Calculated properties

Measurements on the (111) surface of Cu2O (Pn-3m) find an ionisation energy of 5.78 eV ((111) face, 90 K, 6 eV laser photoemission). Calculations on a (111) slab of cuprite (cuprous oxide) with r2SCAN meta-GGA yield an IP of 4.97 eV.

With r2SCAN meta-GGA, we obtain for a Gd₃InO₆(21-34) slab (R-3) an IP of 4.67 eV.

With r2SCAN+rVV10, we obtain for a chalcopyrite CuBSe₂(110) slab an IP of 5.30 eV.

With r2SCAN+rVV10, we obtain for the (100) surface of ZrSiO4 (I41/amd) an IP of 7.75 eV.

Calculations on a PtTe(121) slab (P4₂/m) with r2SCAN+rVV10 yield an IP of 5.21 eV.

Calculations on the (001) surface of BaPdP2O7 (P-1) with r2SCAN meta-GGA yield an IP of 7.19 eV.

With r2SCAN+rVV10, we obtain for a Ba₂SiSe₂S₂(10-1) slab (P2₁/m) an IP of 4.54 eV.

Calculations on a scheelite-type strontium tungstate(001) slab with r2SCAN meta-GGA yield an IP of 7.52 eV.

With r2SCAN+rVV10, we obtain for the (010) surface of RuSbS (P21/c) an IP of 4.89 eV.

Calculations on the (100) surface of Pb2Ti3O8 (C2/m) with r2SCAN meta-GGA yield an IP of 5.12 eV.

Calculations on an Al₂TeSe₄(100) slab (I4/m) with r2SCAN+rVV10 yield an IP of 6.09 eV.

Calculations on a KZnAs(001) slab (P4/nmm) with r2SCAN meta-GGA yield an IP of 1.56 eV.

Calculations on an inverse spinel nickel ferrite(110) slab (Imma) with r2SCAN meta-GGA yield an IP of 4.96 eV.

With r2SCAN+rVV10, we obtain for a RbLiS(001) slab (P4/nmm) an IP of 2.46 eV.

With r2SCAN meta-GGA, we obtain for an ordered In₀.₅Ga₀.₅AlO₃(100) slab (C2/c) an IP of 7.62 eV.

With r2SCAN meta-GGA, we obtain for the (01-12) surface of HgCdO2 (R-3m) an IP of 5.34 eV.

With r2SCAN meta-GGA, we obtain for a uranyl divanadate(100) slab (P2₁/c) an IP of 8.60 eV.

With r2SCAN+rVV10, we obtain for a PbGeS₂(110) slab (Pmc2₁) an IP of 4.88 eV.

With r2SCAN+rVV10, we obtain for a TiSi₂O₆(001) slab (C2) an IP of 8.46 eV.

With r2SCAN meta-GGA, we obtain for an ErAgTe₂(001) slab (P-42₁m) (remark: 4f levels left out) an IP of 5.32 eV.

Calculations on the (102) surface of Ga4GeAs2Te (I-42m) with r2SCAN+rVV10 yield an IP of 5.01 eV.

With r2SCAN+rVV10, we obtain for the (011) surface of Cu2ZnIn2S5 (C2221) an IP of 5.29 eV.